First-principles data

r2SCAN meta-GGA gives the (20-1) surface plane of SrSnP2O8 (space group No. 15) (outermost layer a half layer of Sr, subsurface O, from the bulk band edges) an electron affinity of 2.61 eV. HSE06 hybrid DFT predicts that the (101) surface plane of Cu2GaAlSe4 (copper gallium aluminum selenide) (space group No. 82) (outermost layer Se, subsurface Al, Se and Ga, from the bulk band edges) has an electron affinity of 4.09 eV. r2SCAN+rVV10 gives the (10-10) surface of wurtzite InSb (space group P63mc) (ending in InSb over InSb, from the bulk band edges) an electron affinity of 4.53 eV. Measurements on InSb (F-43m) find an electron affinity of 4.59 eV. HSE06 hybrid DFT gives the (0001) surface plane of swedenborgite Be4NaSbO7 (outermost layer Be, subsurface NaO3, from the bulk band edges) an electron affinity of 0.99 eV.